Computed values

SbIn<sub>3</sub>S<sub>6</sub> (P2<sub>1</sub>/m) / PET-OMAD-S (machine-learned potential) / Hill shear modulus 18.21 GPa / E<sub>Hill</sub> 45.23 GPa / largest normal-mode wavenumber at the simulation cell's Brillouin-zone center 340.0 cm-1 / polycrystalline Poisson's ratio ν (Hill average) 0.242 / polycrystalline P-wave velocity 3.335 km s⁻¹ / transverse sound velocity v<sub>t</sub> of the polycrystalline aggregate 1.946 km s⁻¹
Cd2Hg4Zn6Te3Se9 (Fmm2) / Stillinger-Weber (force field) / Hill shear modulus 25.68 GPa / E<sub>Hill</sub> 67.36 GPa / largest normal-mode wavenumber at the simulation cell's Brillouin-zone center 308.9 cm-1 / excess enthalpy over a mechanical mixture of Pmm2 CdHg<sub>2</sub>Zn<sub>3</sub>Se<sub>6</sub> and Pmm2 CdHg<sub>2</sub>Zn<sub>3</sub>Te<sub>6</sub> 9.353 meV/atom / polycrystalline Poisson's ratio ν (Hill average) 0.312 / polycrystalline P-wave velocity 3.795 km s⁻¹
Sc4SiGe3O14 (P1) / rigid-ion Morse (force field) / Hill shear modulus 68.60 GPa / E<sub>Hill</sub> 176.5 GPa / largest normal-mode wavenumber at the simulation cell's Brillouin-zone center 1087 cm-1 / excess enthalpy over a mechanical mixture of P21/c Sc<sub>2</sub>Si<sub>2</sub>O<sub>7</sub> and P21/c Sc<sub>2</sub>Ge<sub>2</sub>O<sub>7</sub> 3.562 meV/atom / polycrystalline Poisson's ratio ν (Hill average) 0.287 / polycrystalline P-wave velocity 7.569 km s⁻¹
BaPdSe<sub>2</sub> (Cmcm) / PET-OMat-S+D3(BJ) (machine-learned potential) / Hill shear modulus 17.60 GPa / E<sub>Hill</sub> 46.03 GPa / largest normal-mode wavenumber at the simulation cell's Brillouin-zone center 260.6 cm-1 / polycrystalline Poisson's ratio ν (Hill average) 0.308 / polycrystalline P-wave velocity 3.252 km s⁻¹ / transverse sound velocity v<sub>t</sub> of the polycrystalline aggregate 1.714 km s⁻¹
Al<sub>6</sub>AsP<sub>5</sub> (R3) / PET-MAD-S 1.6+D3(BJ) (machine-learned potential) / Hill shear modulus 47.16 GPa / E<sub>Hill</sub> 118.7 GPa / elastic stiffness constant C<sub>11</sub> 150.7 GPa / elastic stiffness constant C<sub>12</sub> 54.84 GPa / elastic stiffness constant C<sub>13</sub> 37.19 GPa / elastic stiffness constant C<sub>33</sub> 175.7 GPa
helvite (Be<sub>3</sub>Mn<sub>4</sub>Si<sub>3</sub>O<sub>12</sub>S) / PBEsol (remark: not the ground state) / Hill shear modulus 43.56 GPa / E<sub>Hill</sub> 116.9 GPa / elastic stiffness constant C<sub>11</sub> 170.0 GPa / elastic stiffness constant C<sub>12</sub> 100.0 GPa / elastic stiffness constant C<sub>44</sub> 50.42 GPa / largest on-site spin moment 4.137 μB
Pt<sub>2</sub>Co<sub>3</sub>NiCu<sub>6</sub> (Cm) / EAM (force field) / Hill shear modulus 56.76 GPa / E<sub>Hill</sub> 153.0 GPa / largest normal-mode wavenumber at the simulation cell's Brillouin-zone center 290.1 cm-1 / excess enthalpy over a mechanical mixture of Amm2 PtNi<sub>2</sub>Cu<sub>3</sub> and Amm2 PtCo<sub>2</sub>Cu<sub>3</sub> 0.224 meV/atom / polycrystalline Poisson's ratio ν (Hill average) 0.348 / polycrystalline P-wave velocity 4.510 km s⁻¹
ZnTa<sub>2</sub>O<sub>6</sub> (Imm2) / MACE-MPA-0 (machine-learned potential) / Hill shear modulus 70.65 GPa / E<sub>Hill</sub> 186.3 GPa / polycrystalline Poisson's ratio ν (Hill average) 0.319 / polycrystalline P-wave velocity 5.854 km s⁻¹ / transverse sound velocity v<sub>t</sub> of the polycrystalline aggregate 3.020 km s⁻¹ / θ<sub>D</sub>^el 434.2 K
In<sub>3</sub>GaAsPSb<sub>2</sub> (Amm2) / r2SCAN / Hill shear modulus 27.71 GPa / E<sub>Hill</sub> 70.83 GPa / excess enthalpy over a mechanical mixture of Amm2 In<sub>3</sub>GaAs<sub>2</sub>Sb<sub>2</sub> and Amm2 In<sub>3</sub>GaP<sub>2</sub>Sb<sub>2</sub> 11.48 meV/atom / polycrystalline Poisson's ratio ν (Hill average) 0.278 / Vickers hardness predicted by an empirical model 4.184 GPa / polycrystalline P-wave velocity 4.097 km s⁻¹
WO<sub>3</sub> (P4/nmm) / PET-OMAD-S (machine-learned potential) / Hill shear modulus 94.32 GPa / E<sub>Hill</sub> 239.3 GPa / elastic stiffness constant C<sub>11</sub> 332.2 GPa / elastic stiffness constant C<sub>12</sub> 194.4 GPa / elastic stiffness constant C<sub>13</sub> 93.84 GPa / elastic stiffness constant C<sub>33</sub> 210.6 GPa
PdNiGe (P-62m) / MACE-MPA-0 (machine-learned potential) / Hill shear modulus 49.79 GPa / E<sub>Hill</sub> 134.9 GPa / elastic stiffness constant C<sub>11</sub> 219.4 GPa / elastic stiffness constant C<sub>12</sub> 112.7 GPa / elastic stiffness constant C<sub>13</sub> 135.0 GPa / elastic stiffness constant C<sub>33</sub> 188.8 GPa
TiMo<sub>2</sub>W<sub>3</sub>PtAl (P1) / MACE-MPA-0 (machine-learned potential) / Hill shear modulus 109.5 GPa / E<sub>Hill</sub> 289.3 GPa / largest normal-mode wavenumber at the simulation cell's Brillouin-zone center 329.6 cm-1 / excess enthalpy over a mechanical mixture of Pmm2 TiMo<sub>5</sub>PtAl and Pmm2 TiW<sub>5</sub>PtAl -2.333 meV/atom / polycrystalline Poisson's ratio ν (Hill average) 0.321 / polycrystalline P-wave velocity 5.565 km s⁻¹
Pd<sub>3</sub>PtSi<sub>8</sub> (C2/m) / MACE-MPA-0 (machine-learned potential) / Hill shear modulus 48.29 GPa / E<sub>Hill</sub> 131.0 GPa / largest normal-mode wavenumber at the simulation cell's Brillouin-zone center 397.9 cm-1 / excess enthalpy over a mechanical mixture of Pnnm PtSi<sub>2</sub> and Pnnm PdSi<sub>2</sub> 0.089 meV/atom / polycrystalline Poisson's ratio ν (Hill average) 0.356 / polycrystalline P-wave velocity 5.841 km s⁻¹
Sc<sub>2</sub>Zr<sub>2</sub>Se<sub>3</sub>S<sub>3</sub> (Pm) / SevenNet-0 (machine-learned potential) / Hill shear modulus 24.13 GPa / E<sub>Hill</sub> 57.72 GPa / largest normal-mode wavenumber at the simulation cell's Brillouin-zone center 298.8 cm-1 / excess enthalpy over a mechanical mixture of P-6c2 ScZrSe<sub>3</sub> and P-6c2 ScZrS<sub>3</sub> 0.029 meV/atom / polycrystalline Poisson's ratio ν (Hill average) 0.196 / polycrystalline P-wave velocity 3.871 km s⁻¹
Ta<sub>4</sub>FeCo (I422) / EAM (force field) / Hill shear modulus 49.67 GPa / E<sub>Hill</sub> 134.7 GPa / elastic stiffness constant C<sub>11</sub> 223.6 GPa / elastic stiffness constant C<sub>12</sub> 169.7 GPa / elastic stiffness constant C<sub>13</sub> 114.1 GPa / elastic stiffness constant C<sub>33</sub> 188.8 GPa
Zn<sub>2</sub>Cd<sub>4</sub>S<sub>5</sub>Se (P1) / HSE06 / Hill shear modulus 22.35 GPa / E<sub>Hill</sub> 59.86 GPa / excess enthalpy over a mechanical mixture of C222 Zn<sub>6</sub>S<sub>5</sub>Se and C222 Cd<sub>6</sub>S<sub>5</sub>Se 7.674 meV/atom / polycrystalline Poisson's ratio ν (Hill average) 0.339 / polycrystalline P-wave velocity 4.411 km s⁻¹ / transverse sound velocity v<sub>t</sub> of the polycrystalline aggregate 2.175 km s⁻¹
Ni<sub>3</sub>AgAl<sub>4</sub> (P4/mmm) / SevenNet-l3i5 (machine-learned potential) / Hill shear modulus 28.82 GPa / E<sub>Hill</sub> 81.05 GPa / elastic stiffness constant C<sub>11</sub> 179.4 GPa / elastic stiffness constant C<sub>12</sub> 126.3 GPa / elastic stiffness constant C<sub>13</sub> 128.6 GPa / elastic stiffness constant C<sub>33</sub> 172.1 GPa
SnGeSe<sub>4</sub> (P1) / PET-OMat-S+D3(BJ) (machine-learned potential) / Hill shear modulus 7.91 GPa / E<sub>Hill</sub> 20.46 GPa / largest normal-mode wavenumber at the simulation cell's Brillouin-zone center 299.1 cm-1 / polycrystalline Poisson's ratio ν (Hill average) 0.293 / polycrystalline P-wave velocity 2.462 km s⁻¹ / transverse sound velocity v<sub>t</sub> of the polycrystalline aggregate 1.332 km s⁻¹
BiSb<sub>3</sub>Te<sub>6</sub> (Pm) / PET-OMat-S+D3(BJ) (machine-learned potential) / Hill shear modulus 15.97 GPa / E<sub>Hill</sub> 40.67 GPa / polycrystalline Poisson's ratio ν (Hill average) 0.274; vs expt.: BiSb3Te6 (alloy, R-3m): Young's modulus = 52 GPa (ultrasonic pulse-echo); Bi0.5Sb1.5Te3 (alloy, R-3m): shear modulus = 21.1 GPa (initial sample before powdering, 4 mass% excess Te, ultrasonic), Poisson's ratio = 0.24 (polycrystal, zone melted, parallel to growth direction)
BeSe (P-3m1) / HSE06+D3 / Hill shear modulus 18.78 GPa / E<sub>Hill</sub> 47.11 GPa / elastic stiffness constant C<sub>11</sub> 146.8 GPa / elastic stiffness constant C<sub>12</sub> 38.61 GPa / elastic stiffness constant C<sub>13</sub> 1.39 GPa / elastic stiffness constant C<sub>33</sub> 23.99 GPa
KLiCu<sub>2</sub>Br<sub>4</sub> (I222) / PET-MAD-S 1.6 (machine-learned potential) / Hill shear modulus 5.68 GPa / E<sub>Hill</sub> 14.80 GPa / polycrystalline Poisson's ratio ν (Hill average) 0.303 / polycrystalline P-wave velocity 2.336 km s⁻¹ / transverse sound velocity v<sub>t</sub> of the polycrystalline aggregate 1.242 km s⁻¹ / θ<sub>D</sub>^el 136.4 K
PoGa<sub>2</sub>Se<sub>4</sub> (I4/m) / PET-MAD-S 1.6 (machine-learned potential) / Hill shear modulus 19.07 GPa / E<sub>Hill</sub> 44.67 GPa / elastic stiffness constant C<sub>11</sub> 45.55 GPa / elastic stiffness constant C<sub>12</sub> -0.65 GPa / elastic stiffness constant C<sub>13</sub> 12.69 GPa / elastic stiffness constant C<sub>33</sub> 76.23 GPa
BaSr3Sn2O8 (Amm2) / rigid-ion Morse (force field) / Hill shear modulus 54.15 GPa / E<sub>Hill</sub> 139.1 GPa / largest normal-mode wavenumber at the simulation cell's Brillouin-zone center 853.1 cm-1 / polycrystalline Poisson's ratio ν (Hill average) 0.284 / polycrystalline P-wave velocity 5.514 km s⁻¹ / transverse sound velocity v<sub>t</sub> of the polycrystalline aggregate 3.028 km s⁻¹
Mg<sub>2</sub>CdSe<sub>2</sub>Te (Cmc2<sub>1</sub>) / PET-OMAD-S (machine-learned potential) / Hill shear modulus 13.32 GPa / E<sub>Hill</sub> 36.22 GPa / polycrystalline Poisson's ratio ν (Hill average) 0.359 / polycrystalline P-wave velocity 3.764 km s⁻¹ / transverse sound velocity v<sub>t</sub> of the polycrystalline aggregate 1.763 km s⁻¹ / θ<sub>D</sub>^el 192.7 K
Cu4In2SnBi (Pmm2) / MACE-MPA-0 (machine-learned potential) / Hill shear modulus 19.23 GPa / E<sub>Hill</sub> 52.51 GPa / largest normal-mode wavenumber at the simulation cell's Brillouin-zone center 202.0 cm-1 / excess enthalpy over a mechanical mixture of Pmm2 Cu<sub>4</sub>Sn<sub>3</sub>Bi and Pmm2 Cu<sub>4</sub>In<sub>3</sub>Bi -3.530 meV/atom / polycrystalline Poisson's ratio ν (Hill average) 0.365 / polycrystalline P-wave velocity 3.268 km s⁻¹
Zr<sub>4</sub>AuIn<sub>3</sub> (P4/mmm) / PET-OMAD-S (machine-learned potential) / Hill shear modulus 45.98 GPa / E<sub>Hill</sub> 120.0 GPa / elastic stiffness constant C<sub>11</sub> 147.4 GPa / elastic stiffness constant C<sub>12</sub> 74.48 GPa / elastic stiffness constant C<sub>13</sub> 83.19 GPa / elastic stiffness constant C<sub>33</sub> 145.9 GPa
Ni<sub>3</sub>Cu<sub>2</sub>Al (P-3m1) / EAM (force field) / Hill shear modulus 46.49 GPa / E<sub>Hill</sub> 120.6 GPa / elastic stiffness constant C<sub>11</sub> 176.9 GPa / elastic stiffness constant C<sub>12</sub> 67.33 GPa / elastic stiffness constant C<sub>13</sub> 52.37 GPa / elastic stiffness constant C<sub>33</sub> 195.0 GPa
CsLiTeCl<sub>6</sub> (P312) / PBEsol / Hill shear modulus 5.50 GPa / E<sub>Hill</sub> 14.60 GPa / elastic stiffness constant C<sub>11</sub> 23.29 GPa / elastic stiffness constant C<sub>12</sub> 10.78 GPa / elastic stiffness constant C<sub>13</sub> 10.27 GPa / elastic stiffness constant C<sub>33</sub> 18.54 GPa
Nb2AuC (R3m) / PET-OMat-S (machine-learned potential) / Hill shear modulus 63.15 GPa / E<sub>Hill</sub> 169.0 GPa / elastic stiffness constant C<sub>11</sub> 261.4 GPa / elastic stiffness constant C<sub>12</sub> 106.6 GPa / elastic stiffness constant C<sub>13</sub> 145.2 GPa / elastic stiffness constant C<sub>33</sub> 253.8 GPa
Sn6Ge2Te3Se5 (I4/mmm) / PET-OMAD-S (machine-learned potential) / Hill shear modulus 20.97 GPa / E<sub>Hill</sub> 54.75 GPa / largest normal-mode wavenumber at the simulation cell's Brillouin-zone center 136.7 cm-1 / polycrystalline Poisson's ratio ν (Hill average) 0.305
SrY<sub>2</sub>O<sub>4</sub> (Cmcm) / PBEsol / Hill shear modulus 61.42 GPa / E<sub>Hill</sub> 158.8 GPa / polycrystalline Poisson's ratio ν (Hill average) 0.292; vs expt.: SrY2O4 (CaFe2O4 type, orthorhombic, Pnma): Young's modulus = 162 GPa (ceramic, 298 K, about 99% dense, ultrasonic pulse-echo); SrY2O4 (Pnma): shear modulus = 64 GPa (polycrystal, 99% dense, ultrasonic pulse-echo)
Hf<sub>2</sub>ZrFe<sub>6</sub>Al<sub>3</sub> (Immm) / MACE-MPA-0 (machine-learned potential) / Hill shear modulus 92.51 GPa / E<sub>Hill</sub> 230.7 GPa / largest normal-mode wavenumber at the simulation cell's Brillouin-zone center 284.3 cm-1 / excess enthalpy over a mechanical mixture of Fm-3m HfFe<sub>2</sub>Al and Fm-3m ZrFe<sub>2</sub>Al 0.554 meV/atom / polycrystalline Poisson's ratio ν (Hill average) 0.247 / polycrystalline P-wave velocity 5.639 km s⁻¹